[DFT-PBE] LaLuO3 in P3m1: unit-cell parameter a = 3.786 Å, unit-cell edge length c = 17.96 Å, ρ_calc = 8.089 g/cm³, ⟨dNN⟩ = 2.331 Å, min. O–1NN distance = 2.188 Å, longest O–neighbour distance in the first coordination sphere = 3.157 Å
[rev-vdW-DF2] ScGe2SbTe5 in P3m1: unit-cell parameter a = 4.215 Å, unit-cell edge length c = 17.06 Å, ρ_calc = 6.010 g/cm³, ⟨dNN⟩ = 2.932 Å
[DFT-r2SCAN] HfTa2NbC4 in Cm, -2.25% (001) biaxial strain: unit-cell parameter a = 10.34 Å, unit-cell parameter b = 3.114 Å, unit-cell edge length c = 5.590 Å, ρ_calc = 12.77 g/cm³, ⟨dNN⟩ = 2.205 Å, min. C–1NN distance = 2.191 Å
[DFT-PBEsol] YGa2 in P6/mmm: unit-cell parameter a = 4.161 Å, unit-cell edge length c = 4.045 Å, ρ_calc = 6.252 g/cm³, ⟨dNN⟩ = 2.648 Å [experiment: a = 4.2, c = 4.1 Å]
[DFT-PBE] V3Co2NiSi3 in P3m1, ε_[1-100] = +0.8%, uniaxial: unit-cell parameter a = 3.847 Å, unit-cell edge length c = 9.620 Å, ρ_calc = 5.599 g/cm³, ⟨dNN⟩ = 2.337 Å, min. Ni–1NN distance = 2.339 Å, longest Ni–neighbour distance in the first coordination sphere = 2.574 Å
[DFT-PBEsol] MgV2O4 in I41/amd: unit-cell parameter a = 5.847 Å, unit-cell edge length c = 8.434 Å, ρ_calc = 4.380 g/cm³, ⟨dNN⟩ = 1.956 Å, min. V–1NN distance = 1.996 Å, longest V–neighbour distance in the first coordination sphere = 2.023 Å [experiment: MgV2O4 (magnesiocoulsonite, Fd-3m): density 4.31 g/cm³]
[rev-vdW-DF2] ordered MoSe0.5Te1.5 in P3m1: unit-cell parameter a = 3.475 Å, unit-cell edge length c = 13.79 Å, ρ_calc = 7.523 g/cm³, ⟨dNN⟩ = 2.672 Å, min. Se–1NN distance = 2.569 Å, longest Se–neighbour distance in the first coordination sphere = 2.569 Å
[DFT-PBEsol] PtCuSn2 in P-3m1, -1.6% (0001) biaxial strain: unit-cell parameter a = 4.062 Å, unit-cell edge length c = 5.294 Å, ρ_calc = 10.89 g/cm³, ⟨dNN⟩ = 2.664 Å, min. Cu–1NN distance = 2.647 Å, longest Cu–neighbour distance in the first coordination sphere = 2.681 Å
[DFT-PBEsol] IrPtSi2 in Pmn21, ε_[010] = -2.25%, uniaxial: unit-cell parameter a = 3.566 Å, unit-cell parameter b = 5.302 Å, unit-cell edge length c = 6.057 Å, ρ_calc = 12.86 g/cm³, ⟨dNN⟩ = 2.399 Å, min. Pt–1NN distance = 2.392 Å
[PBE+D3(BJ)] ordered MoS0.25Se1.75 in P3m1, +1.6% (0001) biaxial strain: unit-cell parameter a = 3.313 Å, unit-cell edge length c = 25.13 Å, ρ_calc = 6.732 g/cm³, ⟨dNN⟩ = 2.518 Å, min. Se–1NN distance = 2.534 Å, longest Se–neighbour distance in the first coordination sphere = 2.543 Å
[DFT (LDA)] Mg2ZnO3 in P3m1, ordered P3m1 structure with 33% unlike-atom pairs: unit-cell parameter a = 3.242 Å, unit-cell edge length c = 15.12 Å, ρ_calc = 3.909 g/cm³, ⟨dNN⟩ = 1.952 Å
[DFT (LDA)] Pd2Au2In3Sn in Amm2, -1.2% uniaxial strain along [001]: unit-cell parameter a = 4.278 Å, unit-cell parameter b = 6.863 Å, unit-cell edge length c = 20.55 Å, ρ_calc = 11.78 g/cm³, ⟨dNN⟩ = 2.737 Å, min. In–1NN distance = 2.732 Å
[DFT-PBEsol] Ti2HfCN2 in P3m1, -1.2% biaxial strain in the (0001) plane: unit-cell parameter a = 3.045 Å, unit-cell edge length c = 7.547 Å, ρ_calc = 8.609 g/cm³, ⟨dNN⟩ = 2.139 Å, min. C–1NN distance = 2.134 Å, longest C–neighbour distance in the first coordination sphere = 2.213 Å
[DFT-r2SCAN] In6PAs5 in Cm: unit-cell parameter a = 18.69 Å, unit-cell parameter b = 4.299 Å, unit-cell edge length c = 8.599 Å, ρ_calc = 5.406 g/cm³, ⟨dNN⟩ = 2.616 Å, conventional unit-cell parameter β = 103.3 deg
[DFT-PBE] zinc-blende GaBi, under 2 GPa: unit-cell parameter a = 6.346 Å, ρ_calc = 7.242 g/cm³, ⟨dNN⟩ = 2.748 Å, min. Bi–1NN distance = 2.748 Å, longest Bi–neighbour distance in the first coordination sphere = 2.748 Å, volumetric strain = -4.846 %
[DFT-r2SCAN] ordered PtGe0.375Si0.625 in Pm, ε_[100] = -1%, uniaxial: unit-cell parameter a = 5.607 Å, unit-cell parameter b = 7.326 Å, unit-cell edge length c = 6.057 Å, ρ_calc = 12.81 g/cm³, ⟨dNN⟩ = 2.427 Å, min. Ge–1NN distance = 2.493 Å
[r2SCAN+D3(BJ)] ordered NbW0.5Mo0.5S4 in P3m1, +1% (0001) biaxial strain: unit-cell parameter a = 3.281 Å, unit-cell edge length c = 24.39 Å, ρ_calc = 5.272 g/cm³, ⟨dNN⟩ = 2.443 Å, min. Mo–1NN distance = 2.427 Å, longest Mo–neighbour distance in the first coordination sphere = 2.429 Å
[DFT-PBEsol] HfO2 in P42/nmc: unit-cell parameter a = 3.552 Å, unit-cell edge length c = 5.131 Å, ρ_calc = 10.80 g/cm³, ⟨dNN⟩ = 2.057 Å, min. Hf–1NN distance = 2.057 Å, longest Hf–neighbour distance in the first coordination sphere = 2.057 Å [experiment: HfO2 (phase not stated): density 10.2 g/cm³]
[DFT-PBE] ordered In0.5Ga0.5Se0.25Te0.75 in Fmm2, +2.4% (001) biaxial strain: unit-cell parameter a = 6.875 Å, unit-cell parameter b = 12.25 Å, unit-cell edge length c = 11.89 Å, ρ_calc = 5.511 g/cm³, ⟨dNN⟩ = 2.797 Å, min. Ga–1NN distance = 2.472 Å
[DFT-r2SCAN] HfSn3O8 in C222, -1.5% (001) biaxial strain: unit-cell parameter a = 5.552 Å, unit-cell parameter b = 10.23 Å, unit-cell edge length c = 5.736 Å, ρ_calc = 6.753 g/cm³, ⟨dNN⟩ = 2.050 Å, min. Hf–1NN distance = 2.049 Å
[DFT-PBE] ordered Ta0.6Nb0.4C in C2/m, -1.2% (001) biaxial strain: unit-cell parameter a = 10.39 Å, unit-cell parameter b = 3.128 Å, unit-cell edge length c = 7.798 Å, ρ_calc = 11.85 g/cm³, ⟨dNN⟩ = 2.215 Å, min. C–1NN distance = 2.209 Å
[DFT-PBE] GeSiO4 in Cmmm, at 6 GPa: unit-cell parameter a = 6.068 Å, unit-cell parameter b = 6.136 Å, unit-cell edge length c = 2.789 Å, ρ_calc = 5.268 g/cm³, ⟨dNN⟩ = 1.810 Å, min. Si–1NN distance = 1.798 Å
[DFT-PBE] BaSrZrTiO6 in Pmm2: unit-cell parameter a = 5.755 Å, unit-cell parameter b = 5.762 Å, unit-cell edge length c = 4.210 Å, ρ_calc = 5.473 g/cm³, ⟨dNN⟩ = 2.127 Å, min. Ba–1NN distance = 2.859 Å
[DFT-r2SCAN] ordered Nb0.5Ta0.5W in P2/m, -1.6% (001) biaxial strain: unit-cell parameter a = 2.760 Å, unit-cell parameter b = 4.481 Å, unit-cell edge length c = 5.446 Å, ρ_calc = 16.01 g/cm³, ⟨dNN⟩ = 2.760 Å, min. W–1NN distance = 2.760 Å
[rev-vdW-DF2] ordered W0.5Mo0.5S0.5Te1.5 in P3m1, +2% (0001) biaxial strain: unit-cell parameter a = 3.510 Å, unit-cell edge length c = 13.48 Å, ρ_calc = 8.019 g/cm³, ⟨dNN⟩ = 2.650 Å, min. Mo–1NN distance = 2.479 Å, longest Mo–neighbour distance in the first coordination sphere = 2.746 Å
[DFT-PBE] SnSi5C6 in Cm, -3% biaxial strain in the (001) plane: unit-cell parameter a = 5.341 Å, unit-cell parameter b = 9.250 Å, unit-cell edge length c = 5.518 Å, ρ_calc = 4.262 g/cm³, ⟨dNN⟩ = 1.874 Å, min. C–1NN distance = 1.833 Å
[DFT-PBE] CuBiTe2 in R3m, under 3 GPa: unit-cell parameter a = 4.343 Å, unit-cell edge length c = 22.62 Å, ρ_calc = 7.113 g/cm³, ⟨dNN⟩ = 2.706 Å, min. Cu–1NN distance = 2.508 Å, longest Cu–neighbour distance in the first coordination sphere = 2.770 Å
[DFT-PBEsol] chalcopyrite-type ZnSnSb2, -1.2% (001) biaxial strain: unit-cell parameter a = 6.202 Å, unit-cell edge length c = 12.77 Å, ρ_calc = 5.782 g/cm³, ⟨dNN⟩ = 2.665 Å, min. Sb–1NN distance = 2.613 Å, longest Sb–neighbour distance in the first coordination sphere = 2.819 Å [experiment: unstrained ZnSnSb2 (chalcopyrite, I-42d): a = 6.28, c = 12.56 Å, density 5.752 g/cm³ (X-ray)]
[DFT-PBE] Fe2Ni in I4/mmm: unit-cell parameter a = 2.489 Å, unit-cell edge length c = 11.09 Å, ρ_calc = 8.235 g/cm³, ⟨dNN⟩ = 2.489 Å
[DFT-r2SCAN] HfWO5 in C2: unit-cell parameter a = 12.89 Å, unit-cell parameter b = 4.881 Å, unit-cell edge length c = 5.575 Å, ρ_calc = 8.608 g/cm³, ⟨dNN⟩ = 1.896 Å, conventional unit-cell parameter β = 103.4 deg
[PBE+U] LuMn3Ni4O12 in Im-3: unit-cell parameter a = 7.345 Å
[DFT-PBE] Cs2PdAgF6 in Fm-3m: unit-cell parameter a = 8.991 Å, ρ_calc = 5.429 g/cm³, ⟨dNN⟩ = 2.348 Å